Computed values

crystal & symmetry & system & functional & remark & result & experimental value \\
\hline
ZrCoSi2 & P4/mmm & - & PBE & - & frequency of the lowest Γ-point optical mode (negative values denote imaginary frequencies) -80.05 1/cm & - \\
PdNi₇Si₈ & #8 & - & r2SCAN & - & N(E) within ~0.4 eV of EF 0.268 states/eV per atom & - \\
PdSn₄ & #68 & same cell size and shape as AuSn₄ & vdW-DF-C09 & - & N(E) within ~0.2 eV of EF 0.435 states/eV per atom & - \\
hafnium(IV) selenide & #137 & at 2 GPa & MACE-MPA-0 (machine-learned potential) & - & V/N 23.3 Å³/atom & - \\
Ge₂Si & #12 & (010) biaxial strain, ε∥ = +1%, ε⊥ = 0 & HSE06@PBE & - & calculated smallest valence-to-conduction band gap at the same k-point 0.840 eV & - \\
KCdSb & #129 & biaxially strained by +3% in the (001) plane & PBEsol & - & a 4.931 angstrom; unit-cell parameter c 7.968 angstrom; theoretical density 4.684 g/cm³; avg. NN distance rNN 3.192 angstrom; shortest Sb–X distance (X in the first shell) 2.972 angstrom; first-shell Sb bond distance (max.) 2.972 angstrom & unstrained KCdSb (tetragonal, P4/nmm): a = 4.778, c = 8.277 Å (powder XRD) \\
Ti₄Al₂CN & #164 & biaxially strained by -1.2% in the (101̄0) plane & PBEsol & - & V/N 13.0 Å³/atom & - \\
AIS & #140 & - & MACE-MPA-0 (machine-learned potential) & - & V/N 21.4 Å³/atom & AgInS2 (R-3m): volume 19.76 Å³/atom (diffraction) \\
BaClI & #216 & - & MACE-MPA-0 (machine-learned potential) & - & ΔEf -2.25 eV/atom & - \\
HfSn₂S₅Se & - & two-dimensional (2D) nanosheet, biaxial in-plane strain ε = +1.5% & SCAN & doubtful & E_vac − E_VBM 6.78 eV & - \\
Al₃As₂Sb & #119 & - & GW (G0W0 from PBE) & - & calculated smallest valence-to-conduction band gap at the same k-point 1.881 eV & - \\
InBAsSb & #6 & - & r2SCAN & - & N(E) within ~0.2 eV of EF 0.087 states/eV per atom & - \\
Bi₂Te₂S & - & two-dimensional (2D) nanosheet, uniaxial strain of +3.6% parallel to the shortest primitive vector & PET-OMat-S (machine-learned potential) & - & strain energy per atom 6.716 meV/atom; uniaxial stress (tension positive) 1.802 N/m & - \\
MgO & F-43m & on the lattice of ZnO & PBEsol+U & - & polycrystalline shear modulus in the Voigt-Reuss-Hill approximation 45.54 GPa; E_Hill 121.3 GPa; elastic tensor component C11 146.1 GPa; elastic tensor component C12 107.3 GPa; elastic tensor component C44 79.64 GPa & unstrained MgO (Fm-3m): Young's modulus 303.4 GPa (ceramic); unstrained MgO (periclase, Fm-3m): shear modulus 130 GPa (298 K) \\
Cu2ScGaO4 & P312 & - & WC & doubtful: it includes the strain energy of another functional's geometry & energy relative to the ordered P3̄m1 structure 8.705 meV/atom & - \\
galena (lead sulphide) & #225 & at 3 GPa & r2SCAN & - & calculated smallest valence-to-conduction band gap at the same k-point 0.520 eV & PbS (rocksalt, Fm-3m) at ambient pressure: smallest direct gap 0.41 eV (300 K) \\
Al₂NP & #156 & biaxially strained by -2.25% in the (101̄0) plane & HSE06 & doubtful: the step to a band edge, which was taken from another method's bands, may not hold here & calculated E_gap 0.00 eV & - \\
ilmenite-type lithium metaarsenate & - & - & r2SCAN+D4 & - & calculated smallest valence-to-conduction band gap at the same k-point 4.855 eV & - \\
TaZn₂ & #227 & - & LDA & - & density of states at the Fermi energy 0.389 states/eV per atom & - \\
HgSrN & #131 & - & PBE & - & elastic tensor component C33 75.44 GPa; elastic tensor component C44 15.16 GPa; Poisson's ratio (Hill) 0.320; longitudinal wave velocity of the polycrystalline aggregate 3.223 km/s; transverse acoustic velocity vT in polycrystalline form 1.659 km/s; Debye temperature derived from elastic moduli 195.7 K & - \\
Al3P2As & I-4m2 & - & LDA & - & ΔEf -0.55 eV/atom & - \\
L12 MnPt3 & Pm-3m & - & SevenNet-0 (machine-learned potential) & - & polycrystalline shear modulus in the Voigt-Reuss-Hill approximation 42.59 GPa; E_Hill 120.1 GPa; elastic tensor component C11 265.2 GPa; elastic tensor component C12 200.9 GPa; elastic tensor component C44 51.44 GPa; Poisson's ratio (Hill) 0.410 & - \\
orthorhombic LaYO3 & Pnma & - & r2SCAN & doubtful & directional harmonic mean hole mass ⟨1/mh*⟩⁻¹ 2.123 m0 & - \\
MgHfTiO₅ & #38 & biaxially strained by -1% in the (100) plane & PBEsol & - & first-shell Ti bond distance (max.) 2.153 angstrom; (100) out-of-plane strain 0.738 % & - \\
lithium monoarsenide & #194 & - & SCAN & - & avg. Fermi velocity vF 6.148 10⁵ m/s & - \\
MgZnGe2O6 & R3 & on the lattice of MgZnSn2O6 & HSE06 & - & calculated smallest valence-to-conduction band gap at the same k-point 3.481 eV & - \\
HfV3 & P4/mmm & - & PET-OMat-S (machine-learned potential) & - & ΔEf 0.08 eV/atom & - \\
VNb & #11 & - & PBEsol & - & N(E) within ~0.2 eV of EF 1.553 states/eV per atom; avg. Fermi velocity vF 3.180 10⁵ m/s & - \\
ordered W₀.₇₅Mo₀.₂₅S₁.₇₅Te₀.₂₅ & - & two-dimensional (2D) nanosheet, biaxial in-plane strain ε = +1.2% & HSE06@PBE & - & calculated smallest valence-to-conduction band gap at the same k-point 2.025 eV & - \\
GeF4 & I4/mmm & - & WC & - & calculated E_gap 3.73 eV & - \\
ordered Hg₀.₅Zn₀.₅S₀.₅Se₀.₅ & #160 & biaxially strained by +3% in the (0001) plane & LAK & - & strain energy per atom 12.34 meV/atom; mean biaxial stress (tension positive) 2.480 GPa & - \\
ε-silver vanadium oxide & - & under uniaxial strain of +1.5% in the [001] direction & MACE-MPA-0 (machine-learned potential) & - & V/N 13.0 Å³/atom & unstrained Ag2V4O11 (C2/m): volume 12.13 Å³/atom (diffraction) \\